Simulation summary

alpha-GeTe was studied in PET-OMAD-S (machine-learned potential), where its mean atomic volume equals 26.1 Å^3/atom. In experiments on GeTe (Fm-3m), the volume is 26.81 Å³/atom (diffraction).

TiMo3 (P4/mmm) was studied in PBEsol, where its mean atomic volume equals 15.2 Å^3/atom.

Within r2SCAN, cubic LaN<sub>2</sub> (lanthanum nitride) (Fm-3m) is found to have a mean atomic volume of 16.6 Å^3/atom.

trigonal LaAl<sub>2</sub>Sb<sub>2</sub> (lanthanum aluminum antimonide) (P-3m1) was studied in PET-OMat-S (machine-learned potential), where its mean atomic volume equals 27.3 Å^3/atom.

zinc-blende BeS (F-43m) was studied in PBEsol, where its mean atomic volume equals 14.2 Å^3/atom.

Within rev-vdW-DF2, WC-type TaAs is found to have a mean atomic volume of 17.4 Å^3/atom.

antifluorite PtK<sub>2</sub>Cl<sub>6</sub> (Fm-3m) was studied in PBEsol, where its mean atomic volume equals 25.5 Å^3/atom. In the lab, PtK2Cl6 (Fm-3m) shows a volume of 25.69 Å³/atom (293 K, diffraction).

NaCl-type ScSb (+1% biaxial strain in the (110) plane) was studied in PBE, where its mean atomic volume equals 25.7 Å^3/atom. Measurements on unstrained ScSb (Fm-3m) find a volume of 25.05 Å³/atom (diffraction).